When chalcopyrite zinc germanium arsenide (at 0.5 GPa) is calculated with PET-OMAD-S (machine-learned potential), the cell volume per atom is 22.3 Å³ per atom. When ZnGeAs2 (I-42d) at ambient pressure is measured, the volume is 22.40 Å³/atom (diffraction).